First-principles data

| Formula | Symmetry | Case | Functional | Remark | Result | measured |
|---|---|---|---|---|---|---|
| H2CrO2 | Cmc21, orthorhombic | - | rVV10 | not the ground state | net moment 0.80 μB per atom | - |
| NbRuAl2 | I-4m2, tetragonal | Zr_Nb, 20% Zr doping | DFT (PBEsol) | - | lattice constant a 3.994 Å; lattice constant c 7.591 Å; mean distance from the doped site to its 12 nearest neighbours 2.813 Å; change in volume per atom 1.252 % | - |
| Al2PAs | P-4m2, tetragonal | Va_P⁰, 32-atom simulation cell | DFT-LDA | doubtful: the moment doesn't fit the electron count, so bands are partly filled on this k-mesh | net spin moment of the cell 0.531 μB; largest spin moment on one atom 0.024 μB | - |
| AgNiSn2 | P-3m1, trigonal | (10-10) facet, 10.8 Å thick film | DFT-LDA | - | work function 4.40 eV | - |
| PdSeS | P21/c, monoclinic | (001) facet, 11.6 Å thick film | DFT (PBE) | - | computed band gap 0.00 eV | bulk PdSeS (alloy, Pbca): band gap 0.65 eV |
| MnVAlB2 | C2/m, monoclinic | - | DFT (r2SCAN) | - | volume 9.4 Å³ per atom | - |
| HfGe3O8 | Cmmm | - | DFT (r2SCAN) | - | lattice constant a 6.327 Å; lattice constant b 6.452 Å; lattice constant c 5.950 Å | - |
| fcc titanium | - | - | DFT (PBEsol) | - | density of states within about 0.2 eV of the Fermi level 1.647 states/eV per atom; mean Fermi velocity 3.561 10⁵ m/s | - |
| 1T-cobalt ditelluride | - | two-dimensional structure, 1-layer-thick film | DFT (r2SCAN) | - | density of states within about 0.2 eV of the Fermi level 0.511 states/eV per atom | - |
| Mg2SiO4 | Fd-3m | neutral Mg vacancy, 56-atom cell | DFT (PBE) | - | mean outward shift of the defect site's first shell of neighbours 0.100 Å; largest shift of a host atom 0.144 Å | - |
| SnSb2Te4 | R-3m, rhombohedral | - | optB88-vdW | - | energy of formation -0.18 eV per atom | formation enthalpy -140.4 kJ/mol (298 K, EMF) |
| Ti2N2O | Cmc21 | - | DFT (PBE) | - | bulk modulus 101 GPa | - |
| 1T-hafnium disulfide | - | two-dimensional structure, 3L | HSE06@PBE | - | electron affinity 4.85 eV | - |
| TaWN2 | Pmn21 | (100) surface, 9.2 Å film | DFT (r2SCAN) | - | work function 3.74 eV | - |
| InAl3As3Sb | Cm | - | DFT (PBEsol) | doubtful: two programs disagree under PBEsol | volume 25.6 Å³ per atom | - |
| SrZnNF | P4/nmm, tetragonal | (100) facet, 7.3 Å thick film | HSE06@PBE | - | computed band gap 2.10 eV | - |